Computed values

[vdW-DF3-opt2] Co2MnSn [Fm-3m]: a = 5.939 angstrom; vs lab value: a = 5.984 Å (L2_1 Heusler)
[r2SCAN+D3] Ga1 N1 Ti2 [P6_3/mmc, no. 194]: G_iso = 125 GPa, isotropic Young's modulus = 305 GPa, ν (polycrystalline) = 0.216, c11 = 340 GPa, c12 = 86.1 GPa, c13 = 110 GPa
[vdW-DF3-opt2] farringtonite Mg3(PO4)2 [P21/c]: cell volume per atom = 12.3 Å³/atom; vs lab value: volume = 12.18 Å³/atom (diffraction)
[optB88-vdW] hübnerite (MnWO4): c33 = 266 GPa, c44 = 67.5 GPa, c66 = 41.9 GPa
[r2SCAN+U] paramelaconite (Cu4O3): μ_spin(Cu) = 0.64 μ_B; vs lab value: ordered moment = 0.46 μB (single crystal, for Cu, single-crystal neutron diffraction)
[SCAN] alpha-Na2B4O7 [P-1, no. 2]: ΔE_f = -2.55 eV atom⁻¹; vs lab value: formation enthalpy = -3291 kJ/mol (triclinic, 298 K)
[HSEsol] dhcp La: c33 = 50.2 GPa, c44 = 13.6 GPa, c66 = 14.1 GPa
[r2SCAN+D4] SrMgSnSe4 [Fdd2]: a = 21.842 angstrom, unit-cell edge length b = 21.972 angstrom, c-axis length = 13.438 angstrom; vs lab value: a = 21.76, b = 21.858, c = 13.406 Å (293 K, diffraction, on the paper's own axes)
[r2SCAN+D4] Ce1 Os4 P12 [Im-3, no. 204] (remark: in its own antiferromagnetic order): magnetic moment per atom = 0.00 μB/atom
[DFT-r2SCAN] TbN [Fm-3m]: bulk modulus B = 171 GPa; vs lab value: bulk modulus = 176 GPa (high-pressure X-ray powder diffraction to 43 GPa)
[BLYP] cubic BaF2: G_iso = 23.3 GPa, isotropic Young's modulus = 60.7 GPa, ν (polycrystalline) = 0.301, c11 = 83.9 GPa, c12 = 34.4 GPa, c13 = 34.4 GPa; vs lab value: shear modulus = 25.5 GPa, Young's modulus = 65.4 GPa (298 K, Hill average of single-crystal elastic constants), Poisson's ratio = 0.31 (fluorite), C11 = 90.4 GPa (fluorite, single crystal), C12 = 40 GPa
[HSEsol] lithiophilite (LiMnPO4): cell volume per atom = 10.5 Å³/atom; vs lab value: volume = 10.81 Å³/atom (diffraction)
[DFT (LDA)] In1 P1: bulk modulus B = 71 GPa; vs lab value: bulk modulus = 71 GPa (cubic)
[r2SCAN+D4] pyrochlore KOs2O6: μ_spin(Os) = 0.65 μ_B
[revPBE] NaCl-type YbTe: cell volume per atom = 32.5 Å³/atom; vs lab value: volume = 32.31 Å³/atom (diffraction)
[DFT-HSE06] O1 Tl2 [R-3m, no. 166]: c-axis length = 39.813 angstrom; vs lab value: a = 3.516, c = 37.67 Å (trigonal)
[B3LYP] L12 PdAu3 [Pm-3m]: ΔE_f = -0.10 eV atom⁻¹; vs lab value: PdAu3 (alloy, Fm-3m): formation enthalpy = -32 kJ/mol (298 K, direct reaction calorimetry)
[r2SCAN with independent particles and r2SCAN's gap, at 589 nm] rocksalt CsF [Fm-3m, no. 225], based on the r2SCAN crystal structure: index of refraction (n) = 1.57, birefringence = 0.000; vs lab value: refractive index = 1.48 (emission peak 390 nm)
[DFT-HSE06] P1 Rb1 Se6 [Pca2_1, no. 29], using the r2SCAN-rVV10 relaxed structure: theoretical min. direct gap = 2.71 eV
[SCAN] Br1 Na1 O3 [P2_13, no. 198]: cell volume per atom = 14.5 Å³/atom; vs lab value: volume = 15.09 Å³/atom (diffraction)
[BEEF-vdW] monoclinic LaPO4: c33 = 147 GPa, c44 = 42.7 GPa, c66 = 43.0 GPa
[r2SCAN+rVV10] YB6 [Pm-3m]: longitudinal velocity of sound = 8.90 km/s, transverse elastic wave velocity = 4.81 km/s, θ_D = 683 K; vs lab value: Debye temperature = 706 K (CaB6-type cubic, single crystal, calorimetric, low-temperature specific heat)
[DFT-r2SCAN] perovskite KMgF3 [Pm-3m, no. 221]: ΔE_f = -3.60 eV atom⁻¹
[PBE0] ThS [Fm-3m]: cell volume per atom = 23.0 Å³/atom; vs lab value: volume = 22.80 Å³/atom (diffraction)